Computed values

Experimentally, K2O (Fm-3m) has a = 6.453 Å (fluorite or antifluorite).
Task: estimate the RPBE result for antifluorite potassium oxide in Fm-3m.
Answer: a-axis lattice constant 6.645 Å

As measured, Zr5Si3 (P63/mcm) has a = 7.87, c = 5.547 Å (impurity-stabilised (C, N, B or O)).
Q: What does MS2 give for D88 Zr5Si3?
A: The a-axis lattice constant is 7.974 Å and the lattice parameter c is 5.550 Å.

When CsAuCl3 (I4/mmm) is measured, the volume is 30.49 Å³/atom (diffraction).
Q: What does r2SCAN+rVV10 give for tetragonal CsAuCl3 perovskite in I4/mmm?
A: The V/N is 29.1 Å3/atom.

Experimentally, LaTe (Fm-3m) has a formation enthalpy of -279.2 kJ/mol (298 K, Knudsen effusion mass spectrometry).
Q: What does GGA-PBE give for rock-salt lanthanum monotelluride?
A: The formation energy is -1.59 eV per atom.